Computed values

optB86b-vdW predicts that cubic La2O3 in Ia-3 has a calculated band gap of 3.43 eV. In experiments on La2O3 (C-form, Ia-3), the optical gap is 5.6 eV (film, onset of strong absorption, UV absorption edge).
MACE-MPA-0 (a learned potential that was trained on PBE), at its own relaxed structure and not DFT's predicts that PtPb in P63/mmc has a volume of 23.1 Å³ per atom. As measured, PtPb (P63/mmc) has a volume of 21.49 Å³/atom (diffraction).
GGA-PBEsol gives C15 HoIr$_2$ a formation energy of -0.81 eV per atom.
HSEsol predicts that cubic SrGeO$_3$ (remark: of the electrons alone, at long wavelengths) has a refractive index of 1.99 and a birefringence of 0.000.
HSE predicts that GdScO3 in Pnma has a lattice constant a of 5.738 Å, a lattice constant b of 7.953 Å and a lattice constant c of 5.477 Å. Experimentally, it has a = 5.745, b = 7.931, c = 5.481 Å (orthorhombic perovskite, Pnma setting, powder X-ray diffraction, on the paper's own axes).
PBE0 predicts that vacancy-ordered double perovskite Cs$_2$TeI$_6$ has a volume of 47.6 Å³ per atom.
HSEsol gives rock-salt CdO a TO phonon at Γ of 267 cm⁻¹. As measured, CdO (Fm-3m) has a zone-centre TO phonon of 270 cm⁻¹ (cubic).
rVV10 predicts that Na$_2$Be$_4$(B$_2$O$_5$)(BO$_3$)$_2$ in P1 has a volume of 9.8 Å³ per atom.
r²SCAN+rVV10 gives InAlP$_2$ in I$\bar{4}$2d a lattice constant a of 5.676 Å and a lattice constant c of 11.297 Å.
PBE+D3 gives Gd$_5$Si$_3$ in P6$_3$/mcm a volume of 24.4 Å³ per atom. As measured, it has a volume of 25.19 Å³/atom (diffraction).
rev-vdW-DF2 predicts that Fe$_2$TiO$_4$ in Imma has a spin moment of Fe of 3.14 μB. As measured, Fe2TiO4 (phase not stated) has an ordered moment of 4.2 μB (for Fe, 4.2 K).
G0W0@r²SCAN gives cubic Y2O3 in Ia-3 (on the r2SCAN structure) a calculated least direct gap of 6.24 eV. Experiment gives it a band gap of 5.5 eV.
revPBE+D3 predicts that KAsSe$_2$ in Cc has a calculated band gap of 1.45 eV.
revPBE+D3 gives spinel CoCr$_2$O$_4$ (remark: D3 may have made this false) a spin moment of Co of 2.24 μB and a spin moment of Cr of 2.32 μB.
HSEsol gives DyFeO$_3$ orthoferrite (remark: 4f levels left out) a calculated least direct gap of 3.52 eV. Experimentally, DyFeO3 (Pnma) has a band gap of 2.1 eV (nanostructure).
vdW-DF-cx gives BaMn$_2$As$_2$ in I4/mmm a lattice constant a of 4.030 Å and a lattice constant c of 13.087 Å. When it is measured, a = 4.163, c = 13.448 Å (ThCr2Si2-type tetragonal, powder X-ray diffraction).